First-principles data

Calculations on MnPdPt2O6 in Cmmm, orthorhombic with r2SCAN+U yield a largest site-resolved magnetic moment of 4.28 Bohr magnetons, a magnetic polarization J of 0.00 T and an energetic preference for ferromagnetism over the lowest-lying alternative ordering of -14 meV per magnetic atom. With r2SCAN, we obtain for SrC6F in P-3m1, trigonal a volume of 11.3 Å^3/atom. Calculations on La4Ru2Cl in R-3m, rhombohedral with r2SCAN+rVV10, with independent particles yield a film k at 248 nm of 2.06 and a n (film, λ = 248 nm) of 1.45. Calculations on HfZrAl6 in P4/mmm with PBEsol yield a calculated band gap of 0.00 eV. Calculations on GeSi2As in P-3m1, trigonal with HSE06 yield a calculated smallest valence-to-conduction band separation at the same k-point of 1.07 eV. With r2SCAN, we obtain for CoPtSi in F-43m, cubic a mass density of 11.31 g/cm3, an energy relative to competing phases of 52 meV per atom, a cohesive energy of 5.52 eV/atom and a total DOS at the Fermi energy of 0.39 per eV per atom. Calculations on BaIn2O4 in Pna21 with r2SCANh yield a volume of 17.8 Å^3/atom. Experiment gives BaIn2O4 (P21/c) a volume of 14.68 Å³/atom (diffraction). Calculations on trirutile Ta2VO6 (temperature: 300) with Boltzmann equation in r2SCAN+U yield a mean relative phonon linewidth at 300 K (BTE, r2SCAN+U) of 2.01 % and a relative contribution of phonon coherences to the lattice thermal conductivity at 300 K (BTE, r2SCAN+U) of 5.38 %. With Boltzmann equation in PET-MAD, on a structure that the potential relaxed and DFT didn't, we obtain for MgZn3N2I2 in Pbca (temperature: 300) a mean LTC at 300 K (phonon Boltzmann equation, machine-learned force field) of 0.93 W/m-K, a largest principal value of the lattice thermal conductivity tensor at 300 K (machine learning interatomic potential, phonon BTE) of 1.27 W/m-K, a lattice contribution to the thermal conductivity at 300 K, minimized over direction (Boltzmann equation, ML interatomic potential) of 0.67 W/m-K, a highest-to-lowest directional ratio of lattice thermal conductivity κ_l at 300 K obtained by solving the BTE with a machine learning potential (MLP) of 1.89, an isotropic average of κ_l at 300 K in the absence of isotopic disorder (MLFF-based Boltzmann transport calculation) of 0.96 W/m-K and an average fractional linewidth Γ/ω at T = 300 K from the phonon BTE with an ML potential of 6.33 %. With r2SCAN, we obtain for B-type Gd2Si2O7 a lowest optical phonon frequency ω_opt(Γ) of 43 cm^-1. Calculations on Mg4NiO5 in R-3m, rhombohedral with r2SCAN+U (remark: the magnetic order is undecided) yield an energetic preference for ferromagnetism over the lowest-lying alternative ordering of -53 meV per magnetic atom. Calculations on Al2Ge3O9 in Cm with HSE06 yield a volume of 10.2 Å^3/atom. With r2SCAN, we obtain for Ga2SnSe3 in P3m1 an enthalpy of formation of -0.58 eV/atom. Calculations on AgCuO2 in P6_3/mmc, hexagonal with r2SCAN+U yield a volume of 11.7 Å^3/atom. As measured, AgCuO2 (R-3m) has a volume of 12.39 Å³/atom (diffraction). With HSE06, we obtain for Ga2Se3 in C2/m, monoclinic an enthalpy of formation of -0.68 eV/atom. Experiment gives Ga2Se3 (phase not stated) a formation enthalpy of -406 kJ/mol, or -0.841 eV/atom (298 K, emf cell). With r2SCAN, we obtain for Sc2CSb in R-3m, rhombohedral a total magnetic moment per atom of 0.00 μ_B/atom. Calculations on HfO2 in Pa-3, cubic with r2SCAN yield a shear modulus μ of 112 GPa and an elastic modulus of 294 GPa. Experiment gives HfO2 (P21/c) a shear modulus of 109.2 GPa (powder, sonic resonance at room temperature). Experiment gives HfO2 (monoclinic, P21/c) a Young's modulus of 240 GPa (298 K). With r2SCAN, we obtain for the (10-10) surface of kotulskite (PdTe) in P63/mmc a γ_surf of 0.47 J/m2. With r2SCAN, we obtain for the (131) surface of ThZrGe2NbN7 in Cmm2, orthorhombic a γ_surf of 1.21 J/m2. With r2SCAN, we obtain for ErNiZnSi2 in I-4m2 an intrinsic resistivity at 300 K of 11.6 micro-ohm cm. Calculations on the (100) surface of Au2Be in Pnnm, orthorhombic with r2SCAN (remark: perhaps lowered by a distortion) yield a γ_surf of 0.85 J/m2. With r2SCAN, we obtain for ZnCoSe2 in P-4m2 a total magnetic moment per atom of 0.00 μ_B/atom. With Boltzmann equation in PET-MAD, on a structure that the potential relaxed and DFT didn't, we obtain for BaCu6O4 in P2/c, monoclinic (temperature: 300) a mean LTC at 300 K (phonon Boltzmann equation, machine-learned force field) of 1.05 W/m-K, a largest principal value of the lattice thermal conductivity tensor at 300 K (machine learning interatomic potential, phonon BTE) of 1.19 W/m-K, a lattice contribution to the thermal conductivity at 300 K, minimized over direction (Boltzmann equation, ML interatomic potential) of 0.95 W/m-K, a highest-to-lowest directional ratio of lattice thermal conductivity κ_l at 300 K obtained by solving the BTE with a machine learning potential (MLP) of 1.26, an isotropic average of κ_l at 300 K in the absence of isotopic disorder (MLFF-based Boltzmann transport calculation) of 1.05 W/m-K and an average fractional linewidth Γ/ω at T = 300 K from the phonon BTE with an ML potential of 3.06 %. With r2SCAN+rVV10, we obtain for Ba4Pd in I4/mmm, tetragonal a signed spin polarisation of the current (majority +, minority −) of 0.00 %, an RMS Fermi velocity v_F,rms of 3.75 10⁵ m/s, a lowest intraband plasma frequency over all polarization directions of 1.83 eV, a ρλ of 47.3 10⁻¹⁶ Ω m², a product of bulk resistivity and mean free path along the most favourable axis of 33.6 10⁻¹⁶ Ω m² and a resistivity × electron MFP, worst axis of 59.4 10⁻¹⁶ Ω m².